Simulation summary

Calculations on ordered MoS1.5Te0.5 (Imm2) (-0.8% uniaxial strain parallel to [100]) with PBE+D3(BJ) (remark: doubtful: the gap is so narrow that the bands may be inverted) yield a mean electron effective mass of 0.65 m_e. With PBEsol, we obtain for CdGa2S4 (Fd-3m) (+2.4% uniaxial strain parallel to [001]) a volume of 20.0 Å³/atom. Experiment gives unstrained CdGa2S4 (I-4) a volume of 22.37 Å³/atom (diffraction).